Calculated properties

Task: estimate the r²SCAN+rVV10 result for PdBa₂Se (No. 63).
Answer: wavelength of the reflectance dip 400 nm and dip reflectivity R_dip 24 %

Task: estimate the r2SCAN result for IrAg₂O₄ (No. 12).
Answer: net magnetization 0.12 μ_B/atom

Q: What does r2SCAN give for IrCoY₄ (No. 15)?
A: The g(E_F) is 0.55 per eV per atom.

Q: What does r²SCAN+rVV10 give for CaI₂ (calcium iodide) (No. 164)?
A: The conduction-band effective mass is 0.76 m₀.

Task: estimate the r²SCAN+rVV10 result for Ag3Sc3HfTe8 (R-3m).
Answer: B_0 51 GPa

Task: estimate the HSE06 result for ScRbGeBr₆ (No. 149).
Answer: computed energy band gap 3.79 eV

Q: What does r2SCAN give for allabogdanite (diiron phosphide)?
A: The fractional change in magnetic moment per fractional change in volume is 0.36 and the bulk modulus is 209 GPa.
When Fe2P (P-62m) is measured, the bulk modulus is 165 GPa (powder).

Q: What does r2SCAN give for AlZn (No. 129)?
A: The Al quadrupolar coupling magnitude is 1.48 MHz and the highest NQR transition frequency for Al is 0.443 MHz.

Task: estimate the r2SCAN result for Cr₂CoTe₄ (No. 12).
Answer: average partial charge on cobalt by Bader partitioning 0.36 e, average partial charge on chromium by Bader partitioning 0.96 e and average partial charge on tellurium by Bader partitioning -0.57 e

Q: What does r²SCAN + spin-orbit coupling give for SrMoO₄ (strontium molybdate) (No. 63)?
A: The r²SCAN bandgap including SOC is 4.38 eV.

Q: What does HSE06 give for PrTlP₂Se₆ (No. 14) (remark: 4f levels left out)?
A: The computed smallest direct gap is 2.64 eV, the computed E_g^SOC is 2.51 eV and the computed minimum direct band gap with spin-orbit coupling is 2.62 eV.

Q: What does r²SCAN+rVV10 give for Rb2TmYSe4 (P2/m) (remark: 4f levels left out)?
A: The formation energy relative to the convex hull is 1 meV atom⁻¹ and the D_calc is 5.21 g/cm^3.

Task: estimate the HSE06 result for Ca3Nd2PuN6 (C2/m) (remark: 4f levels left out).
Answer: computed energy band gap 1.33 eV

Q: What does r2SCAN give for K₂GaB₅O₁₀·4H₂O (No. 20)?
A: The effective mass of electrons along the crystallographic b axis is 0.56 m₀, the m_e* along a is 0.58 m₀ and the conduction-band effective mass along c is 0.62 m₀.

Q: What does r2SCAN give for Zn₅Ni₅Ca₂ (No. 47)?
A: The ε_1 at 633 nm is -8.8 and the ε″(633 nm) is 13.

Q: What does r2SCAN give for Mg2TiO4 (C2)?
A: The formation energy is -3.15 eV/atom.
Experimentally, Mg2TiO4 (Fd-3m) has a formation enthalpy of -2164 kJ/mol (298 K).